Simulation summary

According to HSE06@PBE, a zircon-type HfSiO₄(110) slab (thickness t = 11.6 Å) has a calculated smallest direct gap of 6.390 eV.
At the hybrid DFT (HSE06) level, an Al₂NP(11-20) slab in P3m1 (thickness t = 6.9 Å) shows a calculated smallest direct gap of 2.403 eV.
At the HSEsol level, a SiGe(001) slab in Pmma (H-capped slab of thickness 22.2 Å) shows a calculated smallest direct gap of 1.281 eV.
At the rev-vdW-DF2 level, Sb₂Se₂Te in R3m shows a calculated smallest direct gap of 0.309 eV.
As measured, Al0.5In0.5P (alloy, F-43m) has a smallest direct gap of 2.61 eV (film, 6e+17 carriers per cm³, p-type cladding layer in laser structure, photoreflectance). According to HSE06@PBE, the (100) face of indium aluminum phosphide (InAlP₂) in P-4m2 (thickness t = 10.0 Å) has a calculated smallest direct gap of 2.094 eV.
As measured, bulk ZnS (2H, P63mc) has a band gap of 3.91 eV (2 K, gap at Gamma). According to DFT (LDA), the (11-20) surface of wurtzite ZnS in P63mc (9.5 Å film) has a calculated smallest direct gap of 2.493 eV.
Experiment gives bulk TiO2 (rutile, P42/mnm) a smallest direct gap of 3.2 eV. At the DFT-PBE level, a rutile TiO₂(001) slab (thickness t = 7.4 Å) shows a calculated smallest direct gap of 1.701 eV.
At the vdW-DF-C09 level, SnSSe in Cm shows a calculated smallest direct gap of 0.616 eV.
According to HSE06@PBE, BeSiP₂ in R3m has a calculated smallest direct gap of 2.231 eV.
As measured, bulk Ga2S3 (Cc) has a band gap of 3.4 eV. At the hybrid DFT (HSE06) level, the (100) face of gallium sulfide (Ga₂S₃) in Imm2 (thickness t = 5.4 Å) shows a calculated smallest direct gap of 3.092 eV.
When BN (hexagonal (layered), P63/mmc) is measured, the smallest direct gap is 6.42 eV (film, 300 K, photocurrent excitation spectroscopy). According to hybrid DFT (HSE06), a two-dimensional (2D) nanosheet of rhombohedral BN (3-layer slab) has a calculated smallest direct gap of 5.815 eV.
According to DFT (LDA), a two-dimensional (2D) nanosheet of Sb₂Ge₃O₉ in P6₃/m (1 ML) has a calculated smallest direct gap of 4.233 eV.